Calculated properties

## MgCd4O5 (I-4, no. 82), -2.25% axial strain in the [001] direction
PBEsol0+SOC results
atomic volume: 14.8 Å³ per atom

## FeIr4 (R-3m)
LDA results
atomic volume: 13.4 Å³ per atom

## FeS (P63/mmc, no. 194)
PET-OMat-S (machine-learned potential) results
atomic volume: 12.2 Å³ per atom
measured: FeS (P-62c): volume 15.09 Å³/atom (diffraction)

## InGa3P3Sb (Pm, no. 6)
PBE0 results
atomic volume: 23.7 Å³ per atom

## TiPt4Al3 (P4/mmm, no. 123)
r2SCAN results
atomic volume: 14.8 Å³ per atom

## TlGa4AlSb6 (P3m1)
vdW-DF2 results
atomic volume: 34.6 Å³ per atom

## LaAgOSe (P4/nmm, no. 129), +1% axial strain in the [001] direction
vdW-DF2 results
atomic volume: 22.3 Å³ per atom

## IrPdCuGa (F-43m, no. 216), ε_biax = -2% in the (001) plane
rSCAN results
atomic volume: 13.4 Å³ per atom